## MoSTe (#186), 2D form, 1 layer
DFT (LDA) results
remark: doubtful
electron affinity: 3.6 eV

## Ge₂Sn (#164), (11-20) slab, 8.6 Å film, hydrogen-capped
DFT (LDA) results
electron affinity: 4.1 eV

## Sb₂SSeTe (#160), 2D form, 1 layer
r²SCAN+D4 results
remark: doubtful
electron affinity: 4.8 eV

## rock salt barium monoxide (#225), (001) slab, 13.7 Å film
DFT (r2SCAN) results
electron affinity: 0.7 eV
expt.: BaO (Fm-3m): electron affinity 0.57 eV (powder, quoted from Tsou and Hensley)

## VTaO₅ (#11), 2D form, 2 layers
DFT-PBE results
electron affinity: 6.8 eV

## KNaH2 (P4/mmm), (110) surface, 15.4 Å film
DFT (LDA) results
electron affinity: 1.4 eV

## HfO2, (100) film, about 9 Å thick, with Zr for the outermost Hf
DFT (LDA) results
electron affinity: 2.3 eV

## SnF2 (Fm-3m), (111) surface, 16.7 Å film
LAK results
electron affinity: 2.3 eV